DFT results

According to GGA-PBEsol, tetragonal Al4CoRu3La2 [P-4m2] has a wavenumber of the lowest-lying optical phonon at the Brillouin zone centre (negative if imaginary) of 58.31 cm⁻¹.
According to LDA, hexagonal CaAs [P-62m] has an average volume per atom of 24.7 Å3/atom. Experiment gives it a volume of 26.39 Å³/atom (diffraction).
At the GGA-PBEsol level, cubic InCoFeHf [F-43m] (on the lattice of TiFeCoIn) (remark: without LO-TO splitting) shows a highest Γ-point phonon frequency of 268 cm⁻¹.
According to GGA-PBEsol, tetragonal AlPd6Ta [P4/mmm] (-1% uniaxial strain along [001]) has a calculated electronic band gap of 0.00 eV.
At the HSE level, cubic NCl [F-43m] shows a calculated electronic band gap of 0.00 eV.
At the optB88-vdW level, CsCl-type LaIn [Pm-3m] shows a K_0 of 52 GPa.
At the MS-B86bl level, orthorhombic AlMn3Ta2 [Cmmm] shows a density of states within about 0.2 eV of the Fermi energy of 0.478 states/eV per atom, a near-E_F spin polarization of -81.50 % and a maximum local spin moment of 1.055 μ_B.
According to PET-OMat-S (machine-learned potential), rhombohedral ordered Cd0.5Zn0.5S0.5Se0.5 [R3m] has an enthalpy of formation of -0.67 eV/atom.
According to r2SCAN-L, anti-rutile dititanium nitride (+1.5% shear strain between [110] and [001]) has a calculated electronic band gap of 0.00 eV.
According to r²SCAN, orthorhombic CoPt2Fe [Pmmm] has an enthalpy of formation of -0.27 eV/atom.
According to vdW-DF3-opt2, ZrIr [Pmma] (remark: doubtful: it includes the strain energy of another functional's geometry) has an enthalpy of formation of -0.83 eV/atom.
At the HSE level, Cs2Cu2ZrTe4 [C222] (-1.5% biaxial strain in the (001) plane) shows an average volume per atom of 33.9 Å3/atom.
At the r2SCAN+rVV10 level, tetragonal Pt3Fe [I4/mmm] (+1.5% biaxial strain in the (001) plane, other dimensions held) shows a density of states within about 0.2 eV of the Fermi energy of 0.826 states/eV per atom, a Fermi-surface average of v_F of 3.251 10⁵ m/s, a near-E_F spin polarization of -20.32 %, a maximum local spin moment of 3.509 μ_B, an orbital magnetic moment μ_L of the most magnetic species of 0.091 μ_B and a strain-induced change in total energy of 10.68 meV/atom. Measurements on unstrained Pt3Fe (phase not stated) find an ordered moment of 3.3 μB (for Fe).
At the rVV10 level, monoclinic C10Br8 [P21/c] shows a wavenumber of the lowest-lying optical phonon at the Brillouin zone centre (negative if imaginary) of 20.66 cm⁻¹.
According to GGA-PBEsol, MgZnPb [P63/mmc] has an average volume per atom of 21.8 Å3/atom.
At the LDA level, Sn6TeSe [Pmm2] (+1.6% biaxial strain in the (010) plane) shows a mean in-plane normal stress in the tension-positive convention of 2.134 GPa.